PBEsol run on tetragonal CuCo3Cr2 in P4/mmm, #123 finished: volume = 11 Å³/atom
PET-OMat-S (machine-learned potential) run on RuTi2O6 in P312 finished: volume = 11 Å³/atom
MACE-MPA-0 (machine-learned potential) run on cubic Sc4SiTe3 in Pm-3m, #221 finished: volume = 24 Å³/atom
rev-vdW-DF2 run on C2N2 in Pbca, +1% biaxial strain in the (001) plane finished: volume = 16 Å³/atom
PBEsol run on monoclinic NiCoHf2Si2Ge2 in Pm, #6, Pm site ordering, fraction of unlike pairs = 50% finished: volume = 14 Å³/atom
r²SCAN run on monoclinic Al5AgW2Nb in C2, #5, -1% equibiaxial strain in (100) finished: volume = 16 Å³/atom
PBEsol run on Ba2NiPdO6 in R3 finished: volume = 15 Å³/atom
r²SCAN run on La2PdAs2 in P63/mmc, at 1.5 GPa finished: volume = 25 Å³/atom
LDA run on trigonal NiRbO6I in P312, #149, at a pressure of 1.5 GPa finished: volume = 15 Å³/atom
r²SCAN run on NiGe2 in C2/m finished: volume = 15 Å³/atom
HSE06+D3 run on rhombohedral N in R-3c, #167 (remark: doubtful: two programs disagree under rev-vdW-DF2) finished: volume = 21 Å³/atom
r²SCAN run on rhombohedral Al2W5C3 in R-3m, #166, at a pressure of 5 GPa finished: volume = 13 Å³/atom
PBEsol run on hexagonal AlVO3 in P6_3/mmc, #194 finished: volume = 10 Å³/atom
r²SCAN run on trigonal RhLiSe2 in P-3m1, #164, at a pressure of 8 GPa finished: volume = 16 Å³/atom
r2SCAN+D3(BJ) run on β-O in R-3m (remark: doubtful) finished: volume = 18 Å³/atom
MACE-MPA-0 (machine-learned potential) run on monoclinic HfIn2Br2I4 in C2/m, #12, -1.5% equibiaxial strain in (100) finished: volume = 40 Å³/atom
r²SCAN run on rhombohedral TiV4C5 in R-3m, #166 finished: volume = 9 Å³/atom
PBEsol run on triclinic Sn2AuPdNi8 in P-1, #2, at a pressure of 5 GPa finished: volume = 12 Å³/atom
PET-OMat-S (machine-learned potential) run on monoclinic Al4Co4NbTaTi2 in Cm, #8, -1.5% equibiaxial strain in (001) finished: volume = 14 Å³/atom
HSE06 run on CdGeP2 chalcopyrite, +2.4% equibiaxial strain in (110) finished: volume = 23 Å³/atom; vs measured: unstrained CdGeP2 (I-42d): volume 22.15 Å³/atom (diffraction)
MACE-MPA-0 (machine-learned potential) run on orthorhombic Sn2Pd3Ni5Sr4Ge6 in Fmm2, #42 finished: volume = 20 Å³/atom
BEEF-vdW run on C8H12S4 in P-1 finished: volume = 13 Å³/atom
PBEsol run on YAgSn in P63mc, +1.2% biaxial strain in the (0001) plane finished: volume = 23 Å³/atom
PET-OMAD-S+D3(BJ) (machine-learned potential) run on triclinic TeI in P-1, #2 finished: volume = 33 Å³/atom; vs measured: TeI (C2/m): volume 37.97 Å³/atom (diffraction)